GGA-PBE gives MoSiC2 (P63mc) (+2% biaxial strain in the (0001) plane) a unit-cell edge length a of 3.176 Å, a length of lattice vector c of 11.06 Å, a D_calc of 5.087 g/cm³, a mean nearest-neighbour (NN) spacing of 1.956 Å, a minimum first-shell coordination distance d_min of Si of 1.918 Å and a largest Si–ligand distance in the first coordination shell of 1.953 Å.
GGA-PBEsol gives W3MoO12 (P4) a unit-cell edge length a of 5.239 Å, a length of lattice vector c of 7.882 Å, a D_calc of 6.443 g/cm³, a mean nearest-neighbour (NN) spacing of 1.827 Å, a minimum first-shell coordination distance d_min of O of 1.734 Å and a largest O–ligand distance in the first coordination shell of 1.904 Å.
In the lab, unstrained GeBi2Te4 (trigonal, R-3m) shows a = 4.322 Å and a density of 7.512 g/cm³ (calculated from X-ray cell). rVV10 predicts that GeBi2Te4 (R-3m) (-3% biaxial strain in the (0001) plane) has a unit-cell edge length a of 4.302 Å, a length of lattice vector c of 43.20 Å, a D_calc of 7.202 g/cm³, a mean nearest-neighbour (NN) spacing of 3.059 Å, a minimum first-shell coordination distance d_min of Te of 3.028 Å and a largest Te–ligand distance in the first coordination shell of 3.301 Å.
r²SCAN gives PbMgSe2 (P3m1) (at 2 GPa) a unit-cell edge length a of 4.184 Å, a length of lattice vector c of 8.037 Å, a D_calc of 5.308 g/cm³, a mean nearest-neighbour (NN) spacing of 2.626 Å and a mean bond length between the Mg site and its 4 nearest neighbours of 2.548 Å.
GGA-PBE predicts that Pb2HfRuO6 (P4/mmm) (at 3 GPa) has a unit-cell edge length a of 4.053 Å, a length of lattice vector c of 8.120 Å, a D_calc of 9.833 g/cm³, a mean nearest-neighbour (NN) spacing of 2.171 Å, a minimum first-shell coordination distance d_min of Ru of 1.978 Å and a largest Ru–ligand distance in the first coordination shell of 2.027 Å.
r²SCAN gives In3Al3AsSb5 (Pmm2) (-1% biaxial strain in the (001) plane) a unit-cell edge length a of 4.390 Å, a cell parameter along the b axis of 4.407 Å, a length of lattice vector c of 19.02 Å, a D_calc of 5.004 g/cm³, a mean nearest-neighbour (NN) spacing of 2.670 Å and a minimum first-shell coordination distance d_min of Sb of 2.666 Å.
GGA-PBEsol gives InLiSe (P4/mmm) a unit-cell edge length a of 3.681 Å, a length of lattice vector c of 5.420 Å, a D_calc of 4.540 g/cm³ and a mean nearest-neighbour (NN) spacing of 2.638 Å.
GGA-PBEsol predicts that BaSrRu2O6 (Amm2) has a unit-cell edge length a of 7.450 Å, a cell parameter along the b axis of 3.240 Å, a length of lattice vector c of 10.28 Å, a D_calc of 7.000 g/cm³, a mean nearest-neighbour (NN) spacing of 2.106 Å and a minimum first-shell coordination distance d_min of Sr of 2.529 Å.
DFT-LDA gives AgZn2InSe4 (Pm) (-1.2% biaxial strain in the (001) plane) a unit-cell edge length a of 6.683 Å, a cell parameter along the b axis of 3.998 Å, a length of lattice vector c of 7.120 Å, a D_calc of 5.843 g/cm³, a mean nearest-neighbour (NN) spacing of 2.436 Å and a minimum first-shell coordination distance d_min of In of 2.494 Å.
PBE+D3(BJ) predicts that TaMoAs2I2 (Cm) has a unit-cell edge length a of 12.86 Å, a cell parameter along the b axis of 3.490 Å, a length of lattice vector c of 6.058 Å, a D_calc of 8.419 g/cm³, a mean nearest-neighbour (NN) spacing of 2.626 Å and a β (conventional cell) of 99.02 °.
GGA-PBEsol gives YScTa2O8 (P2) (-0.8% uniaxial strain along [010]) a unit-cell edge length a of 4.977 Å, a cell parameter along the b axis of 5.606 Å, a length of lattice vector c of 5.179 Å, a D_calc of 7.184 g/cm³, a mean nearest-neighbour (NN) spacing of 1.965 Å and a minimum first-shell coordination distance d_min of Y of 2.185 Å.
DFT-LDA predicts that Sn2HfGeSi2N8 (Pm) (-0.8% biaxial strain in the (001) plane) has a unit-cell edge length a of 8.092 Å, a cell parameter along the b axis of 3.125 Å, a length of lattice vector c of 8.235 Å, a D_calc of 5.904 g/cm³, a mean nearest-neighbour (NN) spacing of 1.824 Å and a minimum first-shell coordination distance d_min of Ge of 1.804 Å.
PBE+U predicts that EuPd2Ga (Pnma) has a unit-cell edge length a of 7.663 Å, a cell parameter along the b axis of 7.138 Å and a length of lattice vector c of 5.922 Å.
In the lab, unstrained Hg (rhombohedral, R-3m) shows a density of 14.492 g/cm³ (X-ray density). r²SCAN predicts that Hg (P6/mmm) (-0.8% uniaxial strain along [0001]) has a unit-cell edge length a of 5.457 Å, a length of lattice vector c of 3.177 Å, a D_calc of 12.20 g/cm³, a mean nearest-neighbour (NN) spacing of 3.160 Å, a minimum first-shell coordination distance d_min of Hg of 3.151 Å and a largest Hg–ligand distance in the first coordination shell of 3.529 Å.
GGA-PBE predicts that CuAu-ordered Ga2SbAs (P-4m2) has a unit-cell edge length a of 4.235 Å, a length of lattice vector c of 5.983 Å, a D_calc of 5.201 g/cm³, a mean nearest-neighbour (NN) spacing of 2.565 Å, a minimum first-shell coordination distance d_min of As of 2.535 Å and a largest As–ligand distance in the first coordination shell of 2.535 Å.
As measured, HfS3 (P21/m) has a = 5.092, b = 3.595, c = 8.967 Å (diffraction, on the paper's own axes). As measured, unstrained HfS3 (P21/m) has a density of 5.7 g/cm³. PBE+D3(BJ) predicts that HfS3 (hafnium trisulfide) (P21/m) (-2% uniaxial strain along [001]) has a unit-cell edge length a of 5.055 Å, a cell parameter along the b axis of 3.582 Å, a length of lattice vector c of 8.698 Å, a D_calc of 5.832 g/cm³, a mean nearest-neighbour (NN) spacing of 2.330 Å and a minimum first-shell coordination distance d_min of Hf of 2.574 Å.
GGA-PBEsol predicts that FeCoAs2 (Pmn21) (-1.2% biaxial strain in the (001) plane) has a unit-cell edge length a of 3.358 Å, a cell parameter along the b axis of 5.134 Å, a length of lattice vector c of 5.869 Å, a D_calc of 8.685 g/cm³, a mean nearest-neighbour (NN) spacing of 2.280 Å and a minimum first-shell coordination distance d_min of Fe of 2.284 Å.
GGA-PBE gives MgZn2O3 (Cm) (+0.8% uniaxial strain along [100]) a unit-cell edge length a of 12.03 Å, a cell parameter along the b axis of 3.292 Å, a length of lattice vector c of 7.733 Å, a D_calc of 4.550 g/cm³, a mean nearest-neighbour (NN) spacing of 1.993 Å and a minimum first-shell coordination distance d_min of Mg of 1.979 Å.
DFT-LDA gives Hf2WTaO8 (Cmmm) a unit-cell edge length a of 6.720 Å, a cell parameter along the b axis of 6.863 Å, a length of lattice vector c of 6.105 Å, a D_calc of 10.02 g/cm³, a mean nearest-neighbour (NN) spacing of 2.019 Å and a minimum first-shell coordination distance d_min of Ta of 1.999 Å.
GGA-PBEsol gives Nd2AlGaO6 (R-3) (+1.5% biaxial strain in the (0001) plane) a unit-cell edge length a of 5.473 Å, a length of lattice vector c of 12.84 Å, a D_calc of 7.195 g/cm³, a mean nearest-neighbour (NN) spacing of 2.006 Å, a minimum first-shell coordination distance d_min of O of 1.909 Å and a largest O–ligand distance in the first coordination shell of 1.982 Å.
GGA-PBE gives PbGe (P63/mmc) (at 4.5 GPa) a unit-cell edge length a of 3.874 Å, a D_calc of 9.322 g/cm³, a mean nearest-neighbour (NN) spacing of 2.946 Å and a d_min(Pb–any atom) of 2.946 Å.
In experiments on La2Sb (I4/mmm), a = 4.626, c = 18.06 Å (powder, 298 K, X-ray diffraction) and the density is 6.87 g/cm³ (298 K, X-ray density). GGA-PBE predicts that La2Sb (I4/mmm) has a unit-cell edge length a of 4.653 Å, a length of lattice vector c of 18.23 Å, a D_calc of 6.722 g/cm³, a mean nearest-neighbour (NN) spacing of 3.323 Å, a minimum first-shell coordination distance d_min of Sb of 3.339 Å and a largest Sb–ligand distance in the first coordination shell of 3.424 Å.
rev-vdW-DF2 gives Ge2SSe (Pmn21) (-1.5% biaxial strain in the (010) plane) a unit-cell edge length a of 3.728 Å, a cell parameter along the b axis of 21.72 Å, a length of lattice vector c of 4.299 Å, a D_calc of 4.891 g/cm³, a mean nearest-neighbour (NN) spacing of 2.496 Å and a minimum first-shell coordination distance d_min of Ge of 2.445 Å.
r²SCAN predicts that Ir4Cd (R-3m) has a unit-cell edge length a of 2.764 Å, a length of lattice vector c of 34.22 Å, a D_calc of 19.38 g/cm³, a mean nearest-neighbour (NN) spacing of 2.711 Å, a minimum first-shell coordination distance d_min of Cd of 2.764 Å and a largest Cd–ligand distance in the first coordination shell of 2.904 Å.